YbPb [P4/mmm, tetragonal]
functional: r²SCAN
formation energy per atom: -0.6 eV/atom
experimental value: formation enthalpy -130 kJ/mol (300 K, direct synthesis calorimetry)